First-principles data

At the G0W0@r2SCAN, with spin-orbit coupling where it matters, at 300 K level, Al2O5Pb2 (Pbcn, orthorhombic) (start: r²SCAN, carriers: holes) shows a m*_DOS (holes, G0W0) of 4.47 m0. At the r2SCAN+U level, a (01-12)-oriented surface of Cu2O11Ta4 (R-3c, rhombohedral) shows a surface energy γ of 0.83 J m⁻². According to hybrid DFT (HSE06), silicon sesquitelluride (R3, rhombohedral) has a computed minimum direct band gap of 2.59 eV, a bandgap calculated with spin–orbit coupling (SOC) of 2.40 eV, a density ρ of 3.09 g/cm³ and an energy relative to competing phases of 8 meV per atom. Experiment gives Si2Te3 (P-31c) a band gap of 2.2 eV. Experiment gives Si2Te3 (hexagonal, P-31c) a band gap of 1.89 eV and a density of 4.5 g/cm³. According to r2SCAN+rVV10, the (02-27) surface of HgGe4Te5 (P3m1) has a surface energy γ of 0.37 J m⁻². At the r2SCAN+U level, Cu2NbO11Ta3 (P21, monoclinic) shows a computed minimum direct band gap of 2.03 eV. According to r2SCAN with independent particles and HSE06's gap, PtRh3Sb4YZr3 (R3m, rhombohedral) has a difference in optical absorption threshold between polarizations of 0.25 eV, a high-frequency dielectric constant ε_∞ in the independent-particle approximation of 14.64, a photovoltaic efficiency limit for an absorber thickness of 30 nm of 9.5 % and an absorption coefficient at 589 nm of 1.44 per μm. At the a model fitted to full electron-phonon transport (PBEsol, on bands fitted to HSE06's) level, InGa3N4 (Pmn21) shows a maximum n-type power factor (direction-averaged, from a model fitted to full matrix elements) of 16 μW/(cm K²). At the hybrid DFT (HSE06) level, Ru5Os4Ga3Al3Si9 (P-1) shows a computed minimum direct band gap of 0.78 eV. At the DFT (r2SCAN) level, skutterudite Os4P12Pr shows a bulk modulus K of 187 GPa. According to r2SCAN+U, tricalcium tungstate (Pc, monoclinic) has an average volume per atom of 13.1 A^3/atom. Experiment gives Ca3WO6 (P21/c) a volume of 12.91 Å³/atom (diffraction). At the r2SCAN+rVV10 level, zincblende cadmium(II) selenide (F-43m, cubic) shows a formation energy from the elements of -0.73 eV/atom. Experiment gives CdSe (α, P63mc) a formation enthalpy of -146.2 kJ/mol (298.15 K, vapour pressure). According to DFT (r2SCAN), HgIn2Pd2Pt (Pmc21, orthorhombic) has a bulk modulus K of 133 GPa. At the r2SCAN+rVV10 level, a (311)-oriented surface of Cd6I3InSb4 (Fm-3m, cubic) shows a surface energy γ of 0.24 J m⁻². According to DFT (r2SCAN), cadmium aluminum oxide (R-3, rhombohedral) has an average volume per atom of 13.4 A^3/atom. According to r2SCAN+U, Mg30NiO32Sr (P4/mmm, tetragonal) has a bulk modulus K of 162 GPa. According to perturbation theory (r2SCAN), Bi2Sn2Sr7 (R-3m, rhombohedral) (temperature: 900, bands: hse06, carriers: holes, doping: 19) has an ε_∞ (AMSET input) of 9.1.